Experimentally, unstrained As2Se3 (P21/c) has a volume of 25.62 Å³/atom (diffraction). Within MACE-MPA-0+D3(BJ) (machine-learned potential), α-arsenic selenide (-3% uniaxial strain parallel to [001]) (remark: doubtful: it relaxed to a cell whose proportions differ from the given one's by over 8%) is found to have an average volume per atom of 25.5 Å³/atom.